Simulation summary

r2SCAN gives tetragonal Al₄Sr (I4/mmm) a density of states within about 0.2 eV of the Fermi level of 0.231 states/eV per atom and a melting point of 1331 K. Experimentally, Al4Sr (I4/mmm) has a melting point of 1040 °C, or 1313 K (tetragonal).

PBEsol gives 10H-zinc sulfide (uniaxial strain ∥ [112̄0]: -1.5%, transverse dimensions constant) a mean electron effective mass of 0.17 electron masses. Experimentally, unstrained ZnS (phase not stated) has an electron mass of 0.27 m_e (300 K, zincblende and wurtzite not distinguished).

SevenNet-l3i5+D3(BJ) (machine-learned potential) predicts that rutile hafnium oxide (P4₂/mnm) has a shear modulus (Hill average) of 96.68 GPa, a Young's modulus (Hill average) of 253.2 GPa, an energy relative to the Pca21 structure of 20.76 meV/atom and a Poisson's ratio (Hill average) of 0.309. In experiments on HfO2 (P21/c), the shear modulus is 109.2 GPa (powder, sonic resonance at room temperature). In experiments on HfO2 (monoclinic, P21/c), the Young's modulus is 240 GPa (298 K). In experiments on HfO2 (phase not stated), the Poisson's ratio is 0.25 (bulk value).

PBEsol predicts that tetragonal AlIn₂N₄Sc (P4̄2m) has a mean electronic relative permittivity of 6.800 and a long-wavelength refractive index (mean over directions) of 2.608.